First-principles data

compound	space group	case	method	remark	result	experiment
3R-MoSe2	#160	-	PBE+D3(BJ)	-	length of lattice vector a 3.284 Å; length of lattice vector c 18.98 Å; mass density 7.135 g/cm3; nearest-neighbor distance averaged over all atoms 2.528 Å; average layer spacing d_avg 6.327 Å	a = 3.292, c = 19.392 Å (3-layer polytype, powder); MoSe2 (2H, P63/mmc): density 6.9 g/cm³
Zn2SeTe	P3m1	(11-20) surface, 4.1 Å film	WC	doubtful: it includes the strain energy of another functional's geometry	surface energy γ 0.26 J m-2	-
wulfenite (PbMoO4)	#88	(0 0 1) surface, 12.3 Å film	HSE06@PBE	-	conduction band minimum below the vacuum level 3.91 eV	-
monoclinic Ag2AlInTe4	#5	-	DFT-r2SCAN	-	hole effective mass (harmonic mean over directions) 0.257 mₑ; ΔE_mix vs. I-42d AgInTe2 and I-42d AgAlTe2 0.331 meV atom⁻¹	-
Si12CN15	Pm	-	DFT-PBEsol	-	length of lattice vector a 7.626 Å; lattice constant b 5.859 Å; length of lattice vector c 7.658 Å	-
tetragonal LaCuOSe(1 0 0) slab	#129	8.1 Å film	DFT-PBEsol	doubtful: it includes the strain energy of another functional's geometry	surface energy γ 0.79 J m-2	-
monoclinic Sn4Se5S3	#8	nanosheet, 1 layer	HSE06@PBE	doubtful	ionization energy 6.61 eV	-
rhombohedral InAlSb2(11-20) slab	#160	6.8 Å film	PBE0@PBE	-	ionization energy 5.38 eV	-
wurtzite InN(10-10) slab	-	6.1 Å film	PBE+D3	-	ionization energy 5.20 eV	-
calcite-type VBO3	-	-	SevenNet-0 (machine-learned potential)	-	highest Γ-point phonon frequency of the simulation cell 1057 1/cm	-
alpha-quartz GeO2	P3221	-	SevenNet-0+D3(BJ) (machine-learned potential)	-	cell volume per atom 13.6 A^3/atom	volume 13.54 Å³/atom (298 K, diffraction)
tetragonal CaCrO4(1 1 0) slab	#141	5.2 Å film	WC	doubtful	conduction band minimum below the vacuum level 4.62 eV	-
GaTe	-	sheet	revPBE	-	ionization energy 4.99 eV	-
cubic Pt(0 0 1) slab	#225	17.6 Å film	DFT-PBE	doubtful: it includes the strain energy of another functional's geometry	surface energy γ 1.84 J m-2	Pt (Fm-3m): mean surface energy 2.28 J/m² (at the melting point)
BiSbSe3	R3m	-	rev-vdW-DF2	-	cell volume per atom 28.0 A^3/atom	-
CuSn4	-	(110)-cut slab, about 8 Å thick, with Al for the outermost Sn	DFT-PBEsol	-	nearest-neighbor distance averaged over all atoms 2.621 Å; distance between the outermost atomic planes 7.102 Å; distance from a substituted site to the nearest host atom in the film 2.499 Å	-
Rb4B4Se5S7	P1	-	DFT (LDA)	doubtful	CBM effective mass 1.60 mₑ	-
PbCd2S3	Imm2	(100) surface, 8.4 Å film	HSE06@PBE	-	conduction band minimum below the vacuum level 3.01 eV	-
monoclinic GaAl3N2P2	#6	Ge_P defect (next to 2 Al and 2 Ga), 1 in 8	PBE+D3	doubtful	net spin magnetic moment per cell 0.330 Bohr magnetons; largest on-site spin moment 0.034 Bohr magnetons	-
rhombohedral Ti3NiO6	#146	N_O defect (site 1 of 2), 16.7% N	DFT-PBE	-	net spin magnetic moment per cell 1 Bohr magnetons; largest on-site spin moment 0.971 Bohr magnetons	-
thorite (ThSiO4)	-	(1 1 0) surface, 12.6 Å film	DFT-HSE06	-	conduction band minimum below the vacuum level 2.22 eV	-
ZrNiSi2	Pmn21	(010) surface, 11.3 Å film	PET-OMAD-S (machine-learned potential)	-	surface energy γ 2.17 J m-2	-
orthorhombic SrHfO3(1 0 0) slab	#62	11.6 Å film	DFT-r2SCAN	-	nearest-neighbor distance averaged over all atoms 2.107 Å; slab thickness between the outermost nuclei 10.56 Å; minimum distance between any two atoms 1.924 Å	-
C11b WSi2	-	neutral V_W defect, 27-atom cell, W-rich	DFT-PBE	doubtful: it includes the strain energy of another functional's geometry	formation energy E_f 3.19 eV	-
rhombohedral Sc3InAlN5	#160	Co_Al defect, 1 in 4	revPBE	doubtful: it includes the strain energy of another functional's geometry	energy of substitution 2.81 eV	-
monoclinic Ge3Si	#8	-	r2SCAN+rVV10	-	calculated maximum gap around the Fermi energy 0.519 eV; calculated energy gap between occupied and unoccupied states 0.519 eV	-
TiTaC2	R-3m	Cl substituting for C, 1 in 14	DFT-PBE	-	density of states within about 0.4 eV of the Fermi energy 0.301 states/eV per atom	-
monoclinic NbWSn2S8	#8	nanosheet, 1 layer	DFT (LDA)	-	electron work function 6.16 eV	-
hexagonal NbO2	#194	nanosheet, 4 layers	PBE+D3(BJ)	-	nearest-neighbor distance averaged over all atoms 2.076 Å; distance between the outermost atomic planes 16.70 Å; average layer spacing d_avg 4.780 Å	-
trigonal InGaAs2(11-20) slab	#156	6.2 Å film	DFT-PBEsol	-	surface energy γ 0.53 J m-2	-
monoclinic GeSSe	#10	nanosheet, 3 layers	PBE+D3(BJ)	-	energy of cleavage 0.37 J m-2	-
monoclinic YLuTa2O8	#5	-	DFT-r2SCAN	-	length of lattice vector a 6.966 Å; lattice constant b 10.91 Å; length of lattice vector c 5.052 Å	-